Volume, by material and method

### K4SnO4 (P-1)
| source | value | notes |
|---|---|---|
| DFT-PBE | 20.97 Å³/atom | calculated |
| DFT-PBEsol | 19.93 Å³/atom | calculated |
| DFT-r2SCAN | 20.02 Å³/atom | calculated |
| expt. | 19.83 Å³/atom | diffraction |

### Li2CdPb (F-43m)
| source | value | notes |
|---|---|---|
| DFT-PBEsol | 20.16 Å³/atom | calculated |
| revPBE | 22.32 Å³/atom | calculated |
| DFT-r2SCAN | 20.68 Å³/atom | calculated |
| expt. | 19.97 Å³/atom | diffraction |

### Pr5Co2B6 (R-3m)
| source | value | notes |
|---|---|---|
| DFT-r2SCAN | 16.66 Å³/atom | calculated |
| expt. | 16.35 Å³/atom | diffraction |

### Be4Si2O7(OH)2 (Cmc21)
| source | value | notes |
|---|---|---|
| PBE0 | 8.97 Å³/atom | calculated |
| DFT (LDA) | 8.49 Å³/atom | calculated |
| DFT-PBEsol | 8.89 Å³/atom | calculated |
| expt. | 8.94 Å³/atom | diffraction |